DFT results

Q: What does HSE06@PBE give for Ga6PAs5 (Cm) (-1.5% biaxial strain in the (001) plane)?
A: The calculated smallest direct gap is 1.262 eV.

Q: What does PBEsol give for F6 Ga1 Li1 Pd1 (P-31c, trigonal) (+1% biaxial strain in the (0001) plane)?
A: The atomic volume is 11.4 Å³ per atom.

Q: What does PW91 give for Ge1 O8 Si3 (P321, trigonal) (P321 order with 12% unlike pairs) (remark: doubtful: it includes the strain energy of another functional's geometry)?
A: The E − E(P3 ordering) is -5.225 meV per atom.

Task: estimate the PET-MAD-S 1.6 (machine-learned potential) result for LiNO3 (R-3c) (+2.25% uniaxial strain along [11-20]).
Answer: E(ε) − E(0) 1.376 meV per atom and axial stress under uniaxial loading (tensile positive) 1.952 GPa

Q: What does vdW-DF-cx give for Li1 Nb1 O7 Se2 (Cmcm, orthorhombic)?
A: The conduction-band effective mass is 0.88 m_e.

Q: What does rev-vdW-DF2 give for 2H-tungsten(IV) selenide (P63/mmc, hexagonal) (-1.5% biaxial strain in the (0001) plane)?
A: The lowest zone-center optical phonon frequency (negative if imaginary) is 14.88 cm-1.

Q: What does PBE give for orthorhombic tridymite (silicon(IV) oxide) (C2221, orthorhombic) (-1% biaxial strain in the (001) plane)?
A: The atomic volume is 15.4 Å³ per atom.
In experiments on unstrained SiO2 (C2221), the volume is 15.08 Å³/atom (diffraction).

Task: estimate the PBEsol result for K2NiF4-type Sr2ZrO4 (at 8 GPa).
Answer: ΔV/V -5.380 %

Q: What does PBEsol give for CuPt-ordered GaAlAs2 (R3m) (+2.4% uniaxial strain along [0001])?
A: The lowest zone-center optical phonon frequency (negative if imaginary) is 65.67 cm-1.

Q: What does PBE give for Ga2 La1 (P6/mmm, hexagonal)?
A: The atomic volume is 24.1 Å³ per atom.
Experimentally, it has a volume of 23.79 Å³/atom (diffraction).

Q: What does EAM (force field) give for β-Ti3Au (Pm-3n, cubic) (+0.8% biaxial strain in the (001) plane)?
A: The lowest zone-center optical phonon frequency (negative if imaginary) is 53.48 cm-1.

Task: estimate the LDA (VWN) result for Hf1 Ni2 Si2 (I4/mmm, tetragonal).
Answer: D(E) averaged from about 0.2 eV below to about 0.2 eV above E_F 0.518 states/eV per atom

Task: estimate the rev-vdW-DF2 result for S7 Se1 Ta1 W3 (P3m1, trigonal) (+3% biaxial strain in the (0001) plane, other dimensions held).
Answer: D(E) averaged from about 0.4 eV below to about 0.4 eV above E_F 0.184 states/eV per atom, E(ε) − E(0) 28.51 meV per atom and average in-plane stress (tensile positive) 7.586 GPa

Q: What does r²SCAN give for Fe4 O9 Sc2 (P21/c, monoclinic)?
A: The maximum spin magnetic moment on a single atom is 4.050 μB.

Q: What does r2SCAN+rVV10 give for Pt2 S3 Se1 (P3m1, trigonal)?
A: The directional harmonic mean hole mass ⟨1/m_h*⟩⁻¹ is 1.084 m_e.

Q: What does PBE give for Ga3 In1 P6 Sb2 (P-4m2, tetragonal) (on the lattice of InGa3Al2P6)?
A: The D(E) averaged from about 0.4 eV below to about 0.4 eV above E_F is 0.425 states/eV per atom.